Simulation summary

We ran MS-PBEl on orthorhombic IrNiGeSi in Pmn2$_{1}$, #31 (remark: doubtful: it includes the strain energy of another functional's geometry) and found that its formation energy is -0.49 eV atom⁻¹.
We ran HLE17 on rhombohedral RbIrSe$_{2}$ in R$\bar{3}$m, #166 and found that its m$_{h}$* (harmonic average over directions) is 1.007 m₀.
We ran GGA-PBEsol on orthorhombic HfTaB$_{4}$ in Immm, #71 and found that its speed of sound (longitudinal, polycrystalline) is 7.133 km s⁻¹, its shear sound speed (polycrystalline) is 4.464 km s⁻¹ and its Debye temperature from elastic wave velocities is 695.1 K.
We ran HSE on CoPt2Ni in P2/m (+1.2% biaxial strain in the (001) plane) and found that its mean density of states in a window of roughly ±0.2 eV centred on E$_{F}$ is 0.298 states/eV per atom, its spin polarization near the Fermi level is -5.57 %, its maximum spin magnetic moment on a single atom is 2.275 Bohr magnetons, its total energy per atom referenced to zero strain is 5.197 meV/atom and its ⟨σ$_{∥}$⟩ (tension positive) is 4.884 GPa.
When cubic Ba$_{3}$BiO in Pm$\bar{3}$m, #221 is calculated with GGA-PBEsol, the bulk elastic modulus is 42 GPa.
In experiments on CaSnO3 (perovskite, Pnma), the optical gap is 4.44 eV. We ran LMBJ on orthorhombic CaSnO$_{3}$ (calcium stannate) in Cmcm, #63 and found that its computed energy band gap is 4.67 eV.
When trigonal In$_{6}$PAs$_{4}$Sb in P3m1, #156 is calculated with LAK, the formation energy is -0.40 eV atom⁻¹.
We ran HSE on rhombohedral CaZrBi$_{2}$ in R$\bar{3}$m, #166 (+1.2% [1$\bar{1}$00] uniaxial strain) and found that its cell volume per atom is 30.0 Å³/atom.
As measured, Ag2HgI4 (I-4) has a band gap of 2.45 eV (nanostructure, diffuse reflectance). We ran r²SCAN on Ag2HgI4 in I-42m and found that its computed energy band gap is 1.56 eV.
When orthorhombic Sn$_{3}$PbS$_{3}$Se in Pmmm, #47 is calculated with r²SCAN, the D$_{calc}$ is 5.979 g/cm^3, the ⟨d$_{NN}$⟩ is 2.920 Å, the cell parameter a is 4.163 Å, the lattice parameter b is 5.917 Å, the c-axis length is 8.328 Å and the mean separation ⟨d⟩ between lead and its 6 closest neighbors is 2.973 Å.
We ran PET-OMat-S (machine-learned potential) on tetragonal La$_{2}$GaSi$_{2}$ in P4/mbm, #127 and found that its lowest zone-center optical phonon frequency (negative if imaginary) is 59.16 cm-1.
When CuZnIn in F-43m is calculated with DFT-LDA (remark: without LO-TO splitting), the highest Γ-point phonon frequency is 197 cm-1.
We ran r²SCAN on tetragonal Pb$_{2}$SnSSe$_{2}$ in I4mm, #107 and found that its m$_{h}$* (harmonic average over directions) is 0.299 m₀.
When Cd3Hg3Se2Te4 in C222 is calculated with SG4, the bulk elastic modulus is 44 GPa.
When monoclinic SbNO in Cc, #9 is calculated with GGA-PBEsol, the computed energy band gap is 1.26 eV.
We ran HISS on rhombohedral Sc$_{2}$Ir$_{3}$Ga in R$\bar{3}$m, #166 and found that its mean density of states in a window of roughly ±0.2 eV centred on E$_{F}$ is 0.463 states/eV per atom.
When black phosphorus in Cmce, #64 (+1.5% [100]/[001] shear strain) is calculated with optPBE-vdW, the lowest zone-center optical phonon frequency (negative if imaginary) is 133.4 cm-1.
When hexagonal BaPtGa in P$\bar{6}$m2, #187 is calculated with HSE, the computed energy band gap is 0.00 eV.
We ran HSE on rhombohedral Pb$_{2}$HgSn$_{2}$S$_{5}$ in R$\bar{3}$m, #166 and found that its cell volume per atom is 24.5 Å³/atom.
We ran PET-OMAD-S (machine-learned potential) on trigonal Pb$_{3}$SeTe$_{2}$ in P$\bar{3}$m1, #164 (remark: without LO-TO splitting) and found that its highest Γ-point phonon frequency is 116 cm-1.
When rhombohedral HIrSSe in R3m, #160 is calculated with vdW-DF2, the electron effective mass is 0.47 m₀.
We ran PET-OMat-S (machine-learned potential) on trigonal CsNaZn$_{2}$P$_{2}$ in P$\bar{3}$m1, #164 and found that its G$_{Hill}$ is 26.33 GPa, its VRH-averaged elastic modulus E is 64.55 GPa, its elastic constant C$_{11}$ is 117.3 GPa, its elastic constant C$_{12}$ is 33.45 GPa, its elastic constant C$_{13}$ is 10.65 GPa and its elastic constant C$_{33}$ is 48.96 GPa.
When orthorhombic Rb$_{4}$AuCl$_{3}$ in Cmmm, #65 is calculated with HSE, the computed energy band gap is 3.96 eV.
When Co2NiAl in P4/mmm (at 12 GPa) is calculated with WC, the total magnetic moment per atom is 0.67 μ_B/atom.